Computed values

Compound  Symmetry  System  Functional  Remark  Result  experiment
Zn15In2P12  F222  -  Boltzmann equation in r²SCAN  -  average relative linewidth ⟨Γ/ω⟩ at 300 K from the r2SCAN phonon Boltzmann equation 9.70 %  -
NbTeS4  P2_1/c  -  vdW-DF3-opt2  -  calculated electronic band gap 0.00 eV  -
Sc4As3Se  Pm-3m  -  r²SCAN+rVV10  -  formation energy -1.71 eV per atom  -
ordered SnTe0.2S0.8  Pnma  -  r2SCAN  -  volume 27.5 Å3/atom  -
Cd2InAlSb2Te2  C2  -  r²SCAN+rVV10  -  volume 33.2 Å3/atom  -
GePo  P2_13  -  r²SCAN+rVV10  -  volumetric mass density 7.94 g/cm^3; E_compound − E_competing phases 120 meV/atom; atomization energy per atom 3.14 eV per atom  -
Ti(TeO3)2  P21  -  r²SCAN+rVV10  -  bulk modulus B 49 GPa  -
α-PbO2-type germanium oxide  Pbcn  -  HSE06  -  calculated smallest direct band-gap energy Eg,dir 4.07 eV; calculated Eg^SOC 4.07 eV; volumetric mass density 6.37 g/cm^3; E_compound − E_competing phases 39 meV/atom  GeO2 (amorphous, glass): density 3.65 g/cm³; GeO2 (rutile, P42/mnm): band gap 4.68 eV, band gap 4.68 eV (10 K, optical absorption)
CuGaAl  F-43m  start: r²SCAN  G₀W₀@r²SCAN  -  Fermi-level renormalisation factor Z from single-shot GW on r²SCAN 0.75; band narrowing at EF from r2SCAN to G0W0 -1 %; G0W0 occupied bandwidth (r2SCAN starting point) 11.17 eV  -
Pt3Ga7  Im-3m  -  r2SCAN  -  volumetric mass density 10.47 g/cm^3; E_compound − E_competing phases 9 meV/atom; atomization energy per atom 4.25 eV per atom; DOS at EF 0.23 per eV per atom  -
Sb2PTe3I3  P31m  -  HSE06  -  calculated smallest direct band-gap energy Eg,dir 1.26 eV  -
cupric chloride (CuCl2)  Pnnm  -  r2SCAN  -  position of the strongest IR band 287 1/cm; IR intensity of the strongest mode 184 km/mol per formula unit; summed intensity of all IR-active modes per unit volume 4.00 km/mol per Å³; IR intensity ratio I_max/ΣI 68 %; maximum phonon frequency ω_max at the Gamma point (no NAC) 313 1/cm  -
Au3Sn5P6  I-43m  -  r²SCAN+rVV10  -  bulk modulus B 73 GPa  -
HoBO3  R-3c  -  r2SCAN  -  bulk modulus B 157 GPa  -
OsBeGe  P4/nmm  -  HSE06  -  calculated electronic band gap 0.37 eV  -
La15Al15HfSnO48  R3  (01-12) surface plane  r2SCAN  may be polar  surface energy per unit area 1.47 J/m2  -
chalcopyrite zinc silicon diphosphide  I-42d  -  r2SCAN  -  r2SCAN-calculated ε_inf 9.49  electronic permittivity 9.26 (in the basal plane, 300 K, infrared reflectivity)
MgNi3C  Pm-3m  -  r2SCAN  the magnetic order is undecided  maximum atomic magnetic moment μ_max 0.17 Bohr magnetons; magnetization 0.12 T; magnitude of the spin polarization at the Fermi level 66 %; ferromagnetic stabilization energy relative to the lowest competing magnetic order 2 meV per magnetic atom  -
CoNi2Ga2Ge  Cmmm  -  r2SCAN  -  magnetic moment 0.00 μ_B/atom  -
HfTeO5  C2/c  (110) surface plane  r2SCAN  may be polar  surface energy per unit area 1.40 J/m2  -
ordered LiIn1.75Al0.25GeSb  R3m  -  Meep, on r²SCAN+rVV10 with the gap of HSE06  -  wire-grid PER at 365 nm 55.5 dB; WGP transmittance at 365 nm 58 %  -
Mg2Hf2OHF13  P1  -  r²SCAN+rVV10  -  magnetic moment 0.00 μ_B/atom  -
BeAlCrSe4  Imma  -  PBEsol  -  volumetric mass density 5.10 g/cm^3; E_compound − E_competing phases 24 meV/atom  -
BaPt2B2  I4/mmm  (103) surface plane  LDA  -  electron work function 3.89 eV  -
Ni2Ir2Pt  C2/m  -  r2SCAN  -  volumetric mass density 17.72 g/cm^3; E_compound − E_competing phases 68 meV/atom; atomization energy per atom 5.84 eV per atom; DOS at EF 0.96 per eV per atom  -
Ti4C3N  R-3m  -  r2SCAN  -  ρph(300 K) along the most conductive axis 11.97 μΩ cm  -
Cu2HgSnTe4  I-4  -  r²SCAN+rVV10  -  magnetic moment 0.00 μ_B/atom  -
BaNi3O6  C2/m  -  r2SCAN  -  formation energy -1.50 eV per atom  -
K2BaHgSb2  Pmc2_1  -  PBE0  -  formation energy -0.73 eV per atom  -
ordered Hg0.25Cd0.75Se  I-42m  (114) surface plane  r²SCAN+rVV10  -  surface energy per unit area 0.50 J/m2  -
Mo4RuAl6B4  Immm  spin-orbit: if heavy  phonons alone in r²SCAN, at 300 K  -  intrinsic (phonon-limited) resistivity ρe-ph at T = 300 K (r²SCAN plus SOC correction, if any) 30.26 μΩ cm; electronic mean free path ℓ at T = 300 K from r²SCAN, with any spin–orbit coupling correction included 11.7 nm  -
YTiRuO6  C2/m  -  HSE06  -  calculated electronic band gap 2.71 eV  -